Calculated properties

At the GGA-PBEsol level, calcite-type ferric borate (-1% uniaxial strain parallel to [0001]) shows a magnetic moment of 0.00 Bohr magnetons per atom.
According to GGA-PBEsol, CoFeBi₂O₈ [Cmmm] (pressurized to 3 GPa) has a magnetic moment of 0.19 Bohr magnetons per atom.
According to HSE, Sc₂ZrCo₃ [P4/mmm] (remark: doubtful) has a magnetic moment of 0.24 Bohr magnetons per atom.
According to WC, InNi₅ [P6̄2m] has a magnetic moment of 0.22 Bohr magnetons per atom.
According to HSE, Ti₃WRu₃Co [P4mm] has a magnetic moment of 0.24 Bohr magnetons per atom.
At the MS-B86bl level, CrMn2Pd [Fm-3m] (on the lattice of CrMn2Ni) (remark: doubtful) shows a magnetic moment of 1.31 Bohr magnetons per atom.
At the GGA-PBEsol level, Mn₂CoAl₃ [P4/mmm] (+3% (001) biaxial strain) shows a magnetic moment of 0.60 Bohr magnetons per atom.
At the r²SCAN level, Co₂Ni₂GeSi [P4mm] shows a magnetic moment of 0.29 Bohr magnetons per atom.
According to WC, lanthanum orthoferrite (LaFeO₃) [Pm3̄m] has a magnetic moment of 0.59 Bohr magnetons per atom. In experiments on LaFeO3 (orthorhombic perovskite, Pnma), the saturation moment per atom is 0.0088 μB (single crystal, in a saturating field, weak ferromagnetic moment of canted antiferromagnet).
According to DFT-LDA, Heusler NbCo₂Al (pressurized to 8 GPa) has a magnetic moment of 0.40 Bohr magnetons per atom. Experiment gives NbCo2Al (Fm-3m) at ambient pressure a saturation moment per atom of 0.3375 μB.
At the r²SCAN level, FeRuGa [P1] shows a magnetic moment of 0.91 Bohr magnetons per atom.
According to BEEF-vdW, neptunyl(VI) fluoride (NpO₂F₂) [R3̄m] has a magnetic moment of 0.20 Bohr magnetons per atom.
At the rSCAN level, CdMnSe₂ [R3m] (remark: not the ground state) shows a magnetic moment of 1.25 Bohr magnetons per atom.
At the GGA-PBEsol level, Co₆PtNi [C2/m] (-1.2% uniaxial strain parallel to [100]) shows a magnetic moment of 1.38 Bohr magnetons per atom.
At the r²SCAN level, IrNi3Ti6Al2 [P3m1] shows a magnetic moment of 0.10 Bohr magnetons per atom.
According to GGA-PBEsol, FeMn2Ni [P2/m] (on the lattice of FePd2Ni) has a magnetic moment of 2.25 Bohr magnetons per atom.
At the DFT-LDA level, KNaMnH₆ [P4₂/mmc] shows a magnetic moment of 0.33 Bohr magnetons per atom.
At the v2-sregTM level, Sr₄Ti₄O₁₁ [Amm2] shows a magnetic moment of 0.07 Bohr magnetons per atom.
At the GGA-PBEsol level, HfV₃O₈ [C2/m] shows a magnetic moment of 0.25 Bohr magnetons per atom.
At the DFT-LDA level, LiVPO₅ [C2/m] shows a magnetic moment of 0.12 Bohr magnetons per atom.
According to GGA-PBEsol, MnCoSn [Cmcm] has a magnetic moment of 1.14 Bohr magnetons per atom. When MnCoSn (Ni2In type, P63/mmc) is measured, the saturation moment per atom is 0.7 μB.
According to HISS, Rh₄NiCu₅ [P3m1] has a magnetic moment of 0.48 Bohr magnetons per atom.
According to GGA-PBEsol, CrWB4 [P6/mmm] has a magnetic moment of 0.21 Bohr magnetons per atom.
According to r²SCAN+rVV10, ZrMnTe₄ [P3̄m1] (with the lattice vectors of TiMnTe₄) has a magnetic moment of 0.51 Bohr magnetons per atom.